{"formula": "BaSr2SnN", "sg": "P2/m", "case": "Y substituting for Ba, 1 in 6", "xc": "HSE06", "DOS near EF (about ±0.4 eV) [states/eV per atom]": 0.692}
{"formula": "rhombohedral cadmium metastannate", "sg": "R3c, #161", "xc": "r2SCAN+D3(BJ)-ATM", "computed minimum direct band gap [eV]": 1.533, "measured": "CdSnO3 (Pnma): optical gap 3.0 eV (at an unstated temperature)"}